Calculated properties

Within DFT (r2SCAN), a neutral Ga interstitial in InGaAlN3 (P3m1) (36-atom cell) is found to have a calculated largest eigenvalue gap in the neighborhood of the Fermi level of 0.368 eV and a calculated occupied-unoccupied gap of 0.000 eV.

Within hybrid DFT (HSE06), an Ag atom occupying a Sr lattice site (Ag_Sr) in cubic SrF2 (substitution level 1/8) is found to have a calculated largest eigenvalue gap in the neighborhood of the Fermi level of 4.766 eV, a calculated occupied-unoccupied gap of 2.702 eV, a total magnetization of the cell of 1 μ_B and a highest spin moment of any atom of 0.680 μ_B.

A Pb atom occupying a Li lattice site (Pb_Li) (next to 2 Br and 4 Cl) in ordered LiCl0.5Br0.5 (P4/mmm) (substitution level 1/16) was studied in DFT (PBE), where its calculated largest eigenvalue gap in the neighborhood of the Fermi level equals 3.110 eV and its calculated occupied-unoccupied gap equals 0.736 eV.

A neutral As vacancy (V_As) (site 1 of 4) in ordered AlP0.2As0.8 (Cm) (30-atom supercell) was studied in DFT-LDA, where its calculated largest eigenvalue gap in the neighborhood of the Fermi level equals 0.657 eV and its calculated occupied-unoccupied gap equals 0.000 eV.

Na2NiO2 (C2/m) was studied in PBE0, where its calculated largest eigenvalue gap in the neighborhood of the Fermi level equals 4.014 eV and its calculated occupied-unoccupied gap equals 4.014 eV.

Within DFT (PBEsol), a Cd atom occupying an Al lattice site (Cd_Al) (site 2 of 2) in InGa3Al2N6 (P3m1) (substitution level 1/6) is found to have a calculated largest eigenvalue gap in the neighborhood of the Fermi level of 1.366 eV and a calculated occupied-unoccupied gap of 0.000 eV.

Within DFT (PBE), a Ga atom occupying an In lattice site (Ga_In) in rh-In2O3 (substitution level 1/12) is found to have a calculated largest eigenvalue gap in the neighborhood of the Fermi level of 1.215 eV and a calculated occupied-unoccupied gap of 1.215 eV. Measurements on undoped In2O3 (corundum (α), R-3c) find an optical gap of 3.7 eV.

A neutral Al vacancy (site 2 of 3) in Al5As4Sb (I-4m2) (30-atom cell) was studied in DFT (PBEsol), where its calculated largest eigenvalue gap in the neighborhood of the Fermi level equals 0.900 eV and its calculated occupied-unoccupied gap equals 0.000 eV.

A Zn atom occupying an Al lattice site (Zn_Al) in zincblende AlP (substitution level 1/27) was studied in PBE0, where its calculated largest eigenvalue gap in the neighborhood of the Fermi level equals 2.003 eV, its calculated occupied-unoccupied gap equals 0.763 eV and its highest spin moment of any atom equals 0.059 μ_B. In experiments on undoped AlP (cubic, F-43m), the band gap is 2.4 eV (298 K).

Within HSE03, willemite-II Si3N4 is found to have a calculated largest eigenvalue gap in the neighborhood of the Fermi level of 5.283 eV and a calculated occupied-unoccupied gap of 5.283 eV. In the lab, Si3N4 (amorphous) shows a band gap of 5.0 eV (stoichiometric).

zinc-blende SiGe (F-43m) was studied in DFT (PBE), where its calculated largest eigenvalue gap in the neighborhood of the Fermi level equals 0.613 eV and its calculated occupied-unoccupied gap equals 0.613 eV. Experiment gives Si0.5Ge0.5 (alloy, amorphous) an optical gap of 1.43 eV (film, hydrogenated a-Si,Ge:H, about 50 at.% Ge, magnetron sputtered, Tauc plot).

A neutral Se interstitial (Se_i) in ordered Cd0.4Zn0.6S0.8Se0.2 (R3m) (40-atom supercell) was studied in HSE06@PBE, where its calculated largest eigenvalue gap in the neighborhood of the Fermi level equals 1.621 eV and its calculated occupied-unoccupied gap equals 1.621 eV.

Within PBE0, a sheet of Hf2Zr3S10 is found to have a calculated largest eigenvalue gap in the neighborhood of the Fermi level of 2.756 eV and a calculated occupied-unoccupied gap of 2.756 eV.

A neutral Cu interstitial in GaBP2 (R3m) (under +1.6% of biaxial strain in the (0001) plane ({111} on the underlying cubic axes), 28-atom cell) was studied in DFT-LDA (remark: doubtful), where its calculated largest eigenvalue gap in the neighborhood of the Fermi level equals 0.335 eV.

Within B3LYP, Ba2SnO4 (Pbam) is found to have a calculated largest eigenvalue gap in the neighborhood of the Fermi level of 3.925 eV and a calculated occupied-unoccupied gap of 3.925 eV.

A neutral Sn interstitial (Sn_i) in SnO2 (Pbca) (48-atom supercell) was studied in PBE+D3, where its calculated largest eigenvalue gap in the neighborhood of the Fermi level equals 0.539 eV and its calculated occupied-unoccupied gap equals 0.367 eV. Experimentally, undoped SnO2 (rutile, P42/mnm) has a band gap of 3.8 eV (powder, UV-vis-NIR diffuse reflectance).

An O atom occupying a N lattice site (O_N) (site 1 of 4) in ordered In0.5Al0.5N (Cm) (25% O doping) was studied in r2SCAN+D3(BJ), where its calculated largest eigenvalue gap in the neighborhood of the Fermi level equals 0.673 eV and its calculated occupied-unoccupied gap equals 0.000 eV. Measurements on In0.5Al0.5N (alloy, wurtzite, P63mc) find an optical gap of 2.56 eV (film, sputtered on sapphire, degenerate n-type 10^20-10^21 cm-3, Burstein-Moss shifted).

A Nb atom occupying a Sn lattice site (Nb_Sn) in kesterite-type Cu2ZnSnS4 (substitution level 1/4) was studied in DFT (r2SCAN), where its calculated largest eigenvalue gap in the neighborhood of the Fermi level equals 0.518 eV and its calculated occupied-unoccupied gap equals 0.000 eV.

Within vdW-DF-C09, an Al atom occupying a Zn lattice site (Al_Zn) in ordered Cd0.25Zn0.75S (P-43m) (substitution level 1/12) is found to have a calculated largest eigenvalue gap in the neighborhood of the Fermi level of 1.667 eV and a calculated occupied-unoccupied gap of 0.000 eV. Measurements on Cd0.25Zn0.75S (alloy, P63mc) find a band gap of 3.2 eV (film, optical absorption).

Si3Ge5 (P-42m) (under -1% of biaxial strain in the (001) plane) was studied in r2SCAN+rVV10, where its calculated largest eigenvalue gap in the neighborhood of the Fermi level equals 0.500 eV and its calculated occupied-unoccupied gap equals 0.500 eV.

Within HSE06@PBE, a Nb atom occupying a Ta lattice site (Nb_Ta) in cubic KTaO3 (substitution level 1/8) is found to have a calculated largest eigenvalue gap in the neighborhood of the Fermi level of 3.844 eV and a calculated occupied-unoccupied gap of 3.844 eV. Experimentally, undoped KTaO3 (perovskite, cubic, Pm-3m) has a band gap of 3.62 eV (286 K, second of two analyses, Faraday effect).

A neutral interstitial Li atom (Li_i) in ordered AlAs0.5P0.5 (P-4m2) (64-atom supercell) was studied in PBE+D3(BJ), where its calculated largest eigenvalue gap in the neighborhood of the Fermi level equals 1.174 eV and its calculated occupied-unoccupied gap equals 0.000 eV.

A neutral W-on-Te antisite defect (W_Te) in ordered W0.5Mo0.5Se1.5Te0.5 (P3m1) (24-atom supercell) was studied in hybrid DFT (HSE06), where its calculated largest eigenvalue gap in the neighborhood of the Fermi level equals 0.422 eV and its calculated occupied-unoccupied gap equals 0.178 eV.

GeSi2N4 (R3m) was studied in hybrid DFT (HSE06), where its calculated largest eigenvalue gap in the neighborhood of the Fermi level equals 3.961 eV and its calculated occupied-unoccupied gap equals 3.961 eV.

Within HSE06+D3(BJ), a Bi atom occupying a Si lattice site (Bi_Si) in SiC (R3m) (+2% (111) epitaxial strain, dopant fraction 1/16) is found to have a calculated largest eigenvalue gap in the neighborhood of the Fermi level of 2.120 eV and a calculated occupied-unoccupied gap of 0.000 eV. As measured, undoped SiC (phase not stated) has a band gap of 3.26 eV.

A neutral Zn-on-Te antisite defect (Zn_Te) in ordered ZnTe0.5Se0.5 (P-4m2) (32-atom supercell) was studied in HSE06@PBE, where its calculated largest eigenvalue gap in the neighborhood of the Fermi level equals 1.781 eV and its calculated occupied-unoccupied gap equals 1.781 eV. Experiment gives undoped ZnTe0.5Se0.5 (alloy, F-43m) a band gap of 2.3 eV.

Within hybrid DFT (HSE06), a neutral O vacancy (V_O) (site 7 of 8) in ordered Hf0.75Zr0.25O2 (P1) (24-atom supercell) is found to have a calculated largest eigenvalue gap in the neighborhood of the Fermi level of 3.325 eV and a calculated occupied-unoccupied gap of 1.965 eV.

Within PBE+D3(BJ), BeSiP2 (R3m) is found to have a calculated largest eigenvalue gap in the neighborhood of the Fermi level of 0.211 eV and a calculated occupied-unoccupied gap of 0.211 eV.

A neutral Se-on-Te antisite defect (Se_Te) (3-fold site) in a sheet of ordered Sc2Se1.5Te1.5 (20-atom supercell) was studied in DFT (PBE), where its calculated largest eigenvalue gap in the neighborhood of the Fermi level equals 0.848 eV and its calculated occupied-unoccupied gap equals 0.848 eV.

Within AM05, a neutral O vacancy (V_O) (next to 1 Zr) in ordered PbZr0.5Ti0.5O3 (P4mm) (30-atom supercell) is found to have a calculated largest eigenvalue gap in the neighborhood of the Fermi level of 1.232 eV and a calculated occupied-unoccupied gap of 0.893 eV.

Within DFT (r2SCAN), C substituting for N (site 2 of 4) in YAl3N4 (P3m1) (1 in 16) is found to have a calculated largest eigenvalue gap in the neighborhood of the Fermi level of 1.523 eV and a calculated occupied-unoccupied gap of 0.693 eV.

ordered Ba0.5Sr0.5TiO3 (R3m) was studied in PBE0, where its calculated largest eigenvalue gap in the neighborhood of the Fermi level equals 4.329 eV and its calculated occupied-unoccupied gap equals 4.329 eV. When Ba0.5Sr0.5TiO3 (alloy, Pm-3m) is measured, the band gap is 3.46 eV (film, optical absorption edge).